{"formula": "W2CrMo", "sg": "No. 123", "xc": "MACE-MPA-0 (machine-learned potential)", "remark": "without LO-TO splitting", "top optical phonon [cm-1]": 283}
{"formula": "rock-salt NaF", "sg": "Fm-3m", "case": "-1.6% biaxial strain in the (001) plane", "xc": "PBEsol", "remark": "without LO-TO splitting", "top optical phonon [cm-1]": 277, "experiment": "unstrained NaF (Fm-3m): highest zone-centre phonon 250.5 cm⁻¹"}
{"formula": "Mn2N", "sg": "No. 136", "xc": "PET-OMat-S (machine-learned potential)", "remark": "without LO-TO splitting", "top optical phonon [cm-1]": 534}
{"formula": "MgZnSe2", "sg": "P-6m2", "xc": "PBEsol", "remark": "without LO-TO splitting", "top optical phonon [cm-1]": 320}
{"formula": "Ga4AlInN6", "sg": "Cmmm", "xc": "GFN1-xTB (tight binding)", "remark": "without LO-TO splitting", "top optical phonon [cm-1]": 450}
{"formula": "Zr6SiAs2", "sg": "No. 189", "xc": "PET-OMAD-S (machine-learned potential)", "remark": "without LO-TO splitting", "top optical phonon [cm-1]": 427}
{"formula": "MgPd4Cu4", "sg": "No. 139", "xc": "PET-OMat-S (machine-learned potential)", "remark": "without LO-TO splitting", "top optical phonon [cm-1]": 314}
{"formula": "Ta8Pt", "sg": "I4/mmm", "xc": "EAM (force field)", "remark": "without LO-TO splitting", "top optical phonon [cm-1]": 152}